DFT results

crystal	space group	system	measured	theory	remark	result
MoAlGe	#107	-	-	PBEsol+SOC	-	volume 15 Å³ per atom
Fe2Ru9Pd	#123	-	-	DFT-r2SCAN	doubtful	density 11.58 g/cm³; mean distance to the nearest neighbour 2.644 Å; lattice constant a 3.783 Å; lattice constant c 11.30 Å; mean distance from the Pd site to its 12 nearest neighbours 2.700 Å
Ga4NP2As	#156	ordered, space group P3m1, 30% unlike pairs	-	GFN1-xTB (tight binding)	-	energy relative to the P3m1 order with 20% unlike pairs 2.189 meV/atom
B8 MgTe	-	+1% strain applied along the [1-100] axis	unstrained MgTe (F-43m): band gap 3.5 eV (quoted in the Experimental column of Table 1)	DFT-HSE06	-	calculated smallest direct gap 2.669 eV; hole mass (harmonic mean over directions) 0.306 m_e; energy relative to the unstrained cell 0.537 meV/atom; uniaxial stress, positive in tension 0.628 GPa
IrNi6Cu5	#71	-	-	DFT-PBEsol	-	density of states within about 0.4 eV of the Fermi level 1.251 states/eV per atom; spin polarisation near the Fermi level -13.10 %; largest spin moment on one atom 0.214 μB
C22H18B2	#14	pressure: 8 GPa	-	HSE06+D3	-	longest distance from H to its first shell of neighbours 1.091 Å; change in volume -24.12 %
Ta2Co3Ir	#166	-	-	DFT-r2SCAN	-	density of states within about 0.2 eV of the Fermi level 0.916 states/eV per atom; spin polarisation near the Fermi level -16.85 %; largest spin moment on one atom 1.595 μB
Mg4PdAu2	#166	-	-	DFT-HSE06	-	density of states within about 0.2 eV of the Fermi level 0.292 states/eV per atom
Sc3Ni	#63	-	-	DFT-r2SCAN	-	energy of formation -0.3 eV per atom
SnGe2C3Si2	#1	ε_biax = +2.4% in the (001) plane	-	r²SCAN0	-	calculated band gap 1.3 eV
PbIn2SnO6	#148	pressure: 3 GPa	-	r²SCANh	-	calculated band gap 3.0 eV
SiSSe	#14	[001] axis strained by +2%, remaining dimensions unchanged	-	rMS-RPBEl	-	mean electron mass 0.81 electron masses
BaGa2HfO6	#148	-	-	DFT (LDA)	-	calculated band gap 3.4 eV
Li5HF4	R-3m	-	-	mBJ	-	mean electron mass 0.89 electron masses
LaBiAl2O6	#123	-	-	r²SCAN+rVV10	doubtful: it includes the strain energy of another functional's geometry	energy of formation -3.1 eV per atom
YMn3In9	#12	-	-	DFT-HSE06	doubtful: it includes the strain energy of another functional's geometry	energy of formation 0.0 eV per atom
GeSn6C	#160	pressure: 2 GPa	-	DFT-r2SCAN	-	density of states within about 0.2 eV of the Fermi level 0.293 states/eV per atom
Ag2CdPbO4	#10	-	-	BEEF-vdW	-	density of states within about 0.2 eV of the Fermi level 0.196 states/eV per atom
anti-ThCr2Si2-type Gd2BiO2	-	ε_biax = +2% in the (001) plane	-	DFT-PBEsol	-	volume 21 Å³ per atom
wakefieldite (YVO4)	-	ε_biax = +2% in the (100) plane	unstrained YVO4 (I41/amd): band gap 3.8 eV	DFT-HSE06	-	calculated smallest direct gap 4.498 eV; hole mass (harmonic mean over directions) 4.166 m_e; energy relative to the unstrained cell 9.850 meV/atom; mean in-plane stress, positive in tension 5.905 GPa
H-type La2Si2O7	-	-	La2Si2O7 (phase not stated): refractive index 1.752 (at 589 nm, least principal value)	DFT-r2SCAN	-	lowest optical phonon at the zone centre (negative if imaginary) 50.22 cm⁻¹; mean electronic relative permittivity 3.455; long-wavelength refractive index (mean over directions) 1.859
SrBrCl	#65	-	-	rev-vdW-DF2	doubtful	hole mass (harmonic mean over directions) 2.682 m_e
K2VBr6	#225	↑↓↑↓ spin stacking of (111) planes	-	DFT-PBEsol	-	net moment 0.0 μB per atom
Rn	#229	-	-	rVV10	-	energy relative to the fcc structure 11.93 meV/atom